Calculated properties

r²SCAN predicts that hexagonal GeMn3 (P63/mmc) (+0.8% biaxial strain in the (0001) plane) has a net spin moment of 2.64 μB/atom. Experimentally, unstrained GeMn3 (D0_22, I4/mmm) has a saturation moment per atom of 0.23 μB (298 K, composition Mn3.4Ge).

r²SCAN+D3(BJ) gives MoS5Se3V3 (P3m1) a net spin moment of 0.24 μB/atom.

PBE0 predicts that AuF6Fe (R-3) has a net spin moment of 0.38 μB/atom.

HSE gives Ag2CoSnTe4 (I-42m) (remark: not the ground state) a net spin moment of 0.37 μB/atom.

HISS gives Mn6SSe2Te3 (Pm) (on the lattice of Mg6SSe2Te3) a net spin moment of 2.50 μB/atom.

GGA-PBEsol predicts that CrTe2 (Pa-3) has a net spin moment of 0.77 μB/atom. When CrTe2 (P-3m1) is measured, the saturation moment per atom is 0.5667 μB.

HSE gives CInLaTi2 (P4/mmm) a net spin moment of 0.45 μB/atom.

optB86b-vdW predicts that B2Fe3Pt (Fmm2) has a net spin moment of 1.09 μB/atom.